[PET-MAD-S 1.6 (machine-learned potential)] NbN (space group Fm-3m), on the lattice of HfN: longitudinal speed of sound in a polycrystal = 5.800 km/s, transverse speed of sound in a polycrystal = 2.720 km/s, elastic Debye temperature = 402.4 K; vs experimental value: unstrained NbN (Fm-3m): Debye temperature 363 K (calorimetric, heat capacity); unstrained NbN (hexagonal epsilon-NbN, P63/mmc): longitudinal speed of sound 8.77 km/s (ceramic, 300 K, ultrasonic interferometry), transverse speed of sound 4.91 km/s (ceramic, 300 K, ultrasonic interferometry)